{"compound": "CePt2Si2", "space_group": "P4/nmm, No. 129", "method": "DFT-PBEsol", "a-axis lattice constant [Å]": 4.204, "c [Å]": 9.755, "crystal density [g/cm3]": 11.29, "average nearest-neighbor distance [Å]": 2.572, "min. internuclear distance [Å]": 2.390, "measured": "a = 4.25, c = 9.8 Å (powder)"}
{"compound": "InSn3", "space_group": "Fm-3m, No. 225", "method": "DFT-PBEsol", "remark": "doubtful: the k-mesh, or the interpolation on it, may be too coarse", "formation energy from the elements [eV/atom]": 0.01}
{"compound": "ScGaAlInO6", "space_group": "R3, No. 146", "method": "DFT (LDA)", "speed of sound (shear waves, polycrystal) [km/s]": 3.963, "ΘD (elastic) [K]": 609.9}
{"compound": "NbMo3S8", "space_group": "P-6m2", "system": "neutral S interstitial, 36-atom cell", "method": "PBE+D3(BJ)", "D(E) averaged from about 0.4 eV below to about 0.4 eV above EF [states/eV per atom]": 0.189}